Formula & Symmetry & Case & Method & Remark & Result & experiment \\
\hline
ZrTiSe4 & Cmmm & - & RPBE & doubtful & electronic DOS in a window of about ±0.2 eV centered on the Fermi energy 0.141 states/eV per atom & - \\
HgZn & P6̄m2, No. 187 & - & r2SCAN+D3(BJ) & - & electronic DOS in a window of about ±0.2 eV centered on the Fermi energy 0.297 states/eV per atom & - \\
VMoS₄ & P6̄m2, No. 187 & - & PBE+D3(BJ) & - & electronic DOS in a window of about ±0.2 eV centered on the Fermi energy 0.302 states/eV per atom; spin polarisation of the electronic states near the Fermi level -37.82 %; highest spin moment of any atom 0.678 μ_B & - \\
TiTaAl₂ & Pmmm, No. 47 & - & DFT-PBEsol & - & electronic DOS in a window of about ±0.2 eV centered on the Fermi energy 0.633 states/eV per atom; avg. Fermi velocity v_F 4.117 10⁵ m/s; G_Hill 72.12 GPa; polycrystalline Young's modulus (Hill) 185.2 GPa; unscreened plasma energy averaged over polarisation directions 5.116 eV; ρ × λ (directional average) 9.961 10⁻¹⁶ Ω m² & - \\
CdSnS2 & P4mm & at 1 GPa & DFT (LDA) & - & electronic DOS in a window of about ±0.2 eV centered on the Fermi energy 0.208 states/eV per atom; avg. Fermi velocity v_F 4.033 10⁵ m/s & - \\
CuSnO₂ & P4mm, No. 99 & on the lattice of CdSnO2 & DFT (LDA) & - & electronic DOS in a window of about ±0.2 eV centered on the Fermi energy 0.434 states/eV per atom; avg. Fermi velocity v_F 3.181 10⁵ m/s & - \\
ScNi₂Si₂ & I4/mmm, No. 139 & - & MS2 & - & electronic DOS in a window of about ±0.2 eV centered on the Fermi energy 0.700 states/eV per atom & - \\
C1b MnPtSn & - & +1% biaxial strain in the (111) plane & DFT-PBEsol & - & electronic DOS in a window of about ±0.2 eV centered on the Fermi energy 0.622 states/eV per atom; avg. Fermi velocity v_F 5.067 10⁵ m/s; spin polarisation of the electronic states near the Fermi level -21.22 %; highest spin moment of any atom 3.638 μ_B; energy relative to the unstrained structure 1.473 meV atom⁻¹; average in-plane normal stress (+ tensile, − compressive) 1.373 GPa & unstrained MnPtSn (cubic half-Heusler, F-43m): ordered moment = 3.52 μB (for Mn, 2 K, powder neutron diffraction) \\
NbMo₃C₂N₂ & Pm, No. 6 & -1.6% biaxial strain in the (010) plane & BLYP & - & electronic DOS in a window of about ±0.2 eV centered on the Fermi energy 0.306 states/eV per atom; energy relative to the unstrained structure 12.39 meV atom⁻¹; average in-plane normal stress (+ tensile, − compressive) -11.30 GPa & - \\
ReMn₅Pt₂ & Amm2, No. 38 & - & DFT-PBE & doubtful & electronic DOS in a window of about ±0.2 eV centered on the Fermi energy 0.534 states/eV per atom & - \\
Fe5Co2 & Fmmm & -2.4% biaxial strain in the (001) plane & DFT-PBE & - & electronic DOS in a window of about ±0.2 eV centered on the Fermi energy 0.859 states/eV per atom; spin polarisation of the electronic states near the Fermi level -8.39 %; highest spin moment of any atom 2.578 μ_B; energy relative to the unstrained structure 15.71 meV atom⁻¹; average in-plane normal stress (+ tensile, − compressive) -9.651 GPa & - \\
GaAl3S4 & I-42m & - & DFT-PBEsol & - & electronic DOS in a window of about ±0.2 eV centered on the Fermi energy 0.074 states/eV per atom & - \\
La₂PtSnO₆ & R3̄, No. 148 & - & r2SCAN+rVV10 & - & electronic DOS in a window of about ±0.2 eV centered on the Fermi energy 0.429 states/eV per atom & - \\
YRu2P2 & I4/mmm & - & DFT-r2SCAN & - & electronic DOS in a window of about ±0.2 eV centered on the Fermi energy 0.343 states/eV per atom & - \\
Ca₃SiGe₅ & R3, No. 146 & -0.8% biaxial strain in the (0001) plane & DFT-r2SCAN & - & electronic DOS in a window of about ±0.2 eV centered on the Fermi energy 0.085 states/eV per atom & - \\
Ge5Sn & I-4m2 & - & DFT-PBE & - & electronic DOS in a window of about ±0.2 eV centered on the Fermi energy 0.059 states/eV per atom & - \\
HfNb₂CN₂ & P3m1, No. 156 & -1% biaxial strain in the (11-20) plane & DFT-PBEsol & - & electronic DOS in a window of about ±0.2 eV centered on the Fermi energy 0.398 states/eV per atom; energy relative to the unstrained structure 4.180 meV atom⁻¹; average in-plane normal stress (+ tensile, − compressive) -6.071 GPa & - \\
Ca₂Hg₃Si & R3̄m, No. 166 & - & DFT-r2SCAN & doubtful: the k-mesh, or the interpolation on it, may be too coarse & electronic DOS in a window of about ±0.2 eV centered on the Fermi energy 0.453 states/eV per atom & - \\
WMoPt₂ & Pm, No. 6 & +4.5% uniaxial strain along [001] & DFT-r2SCAN & - & electronic DOS in a window of about ±0.2 eV centered on the Fermi energy 0.720 states/eV per atom; energy relative to the unstrained structure 24.32 meV atom⁻¹; uniaxial normal stress (compression negative) 9.829 GPa & - \\
SrTaO₃ & Pm3̄m, No. 221 & on the lattice of BaTaO3 & DFT-PBEsol & doubtful & electronic DOS in a window of about ±0.2 eV centered on the Fermi energy 0.235 states/eV per atom & - \\
Pd₂SeTe & - & two-dimensional crystal, on the lattice of Ni2SeTe & AM05 & - & electronic DOS in a window of about ±0.2 eV centered on the Fermi energy 0.673 states/eV per atom & - \\
Ni3In2PBr & R3m & +1% biaxial strain in the (0001) plane & DFT-r2SCAN & - & electronic DOS in a window of about ±0.2 eV centered on the Fermi energy 0.421 states/eV per atom & - \\
TiTaSi₂ & P6̄m2, No. 187 & - & TPSS & - & electronic DOS in a window of about ±0.2 eV centered on the Fermi energy 0.423 states/eV per atom; avg. Fermi velocity v_F 6.556 10⁵ m/s & - \\
NbTi₃Si₄ & Pmmm, No. 47 & +1% biaxial strain in the (001) plane & DFT-PBEsol & - & electronic DOS in a window of about ±0.2 eV centered on the Fermi energy 0.610 states/eV per atom; energy relative to the unstrained structure 1.346 meV atom⁻¹; average in-plane normal stress (+ tensile, − compressive) 1.553 GPa & - \\
Ta₂CN & P3m1, No. 156 & -3% biaxial strain in the (0001) plane & DFT-PBE & - & electronic DOS in a window of about ±0.2 eV centered on the Fermi energy 0.547 states/eV per atom; avg. Fermi velocity v_F 3.739 10⁵ m/s; energy relative to the unstrained structure 21.73 meV atom⁻¹; average in-plane normal stress (+ tensile, − compressive) -9.221 GPa & - \\
Pd₃Au₃Sn₂ & Pmm2, No. 25 & - & DFT-PBE & - & electronic DOS in a window of about ±0.2 eV centered on the Fermi energy 0.398 states/eV per atom & - \\
Au₂PTe₃I₂ & Pm, No. 6 & - & LAK & - & electronic DOS in a window of about ±0.2 eV centered on the Fermi energy 0.304 states/eV per atom & - \\
Sr2TiVO6 & P4/mmm & +0.75% shear strain between [100] and [001] & DFT-r2SCAN & - & electronic DOS in a window of about ±0.2 eV centered on the Fermi energy 0.182 states/eV per atom; spin polarisation of the electronic states near the Fermi level 99.46 %; highest spin moment of any atom 0.982 μ_B; energy relative to the unstrained structure 0.249 meV atom⁻¹; shear component of the stress tensor 0.915 GPa & - \\
Mo₂ReS₆ & P3m1, No. 156 & at 2 GPa & DFT-PBEsol & - & electronic DOS in a window of about ±0.2 eV centered on the Fermi energy 0.406 states/eV per atom & - \\
Mn₃PtCo₂Sb₃ & P3m1, No. 156 & - & DFT-r2SCAN & - & electronic DOS in a window of about ±0.2 eV centered on the Fermi energy 0.457 states/eV per atom; spin polarisation of the electronic states near the Fermi level 57.75 %; highest spin moment of any atom 3.736 μ_B & - \\
antiperovskite La₃PbC & - & - & DFT-PBEsol & - & electronic DOS in a window of about ±0.2 eV centered on the Fermi energy 0.544 states/eV per atom; G_Hill 41.88 GPa; polycrystalline Young's modulus (Hill) 103.3 GPa; elastic tensor component C11 132.7 GPa; elastic tensor component C12 30.44 GPa; elastic tensor component C44 36.64 GPa & - \\
MoSb & P6̄m2, No. 187 & - & DFT-PBEsol & - & electronic DOS in a window of about ±0.2 eV centered on the Fermi energy 0.482 states/eV per atom; avg. Fermi velocity v_F 5.268 10⁵ m/s & - \\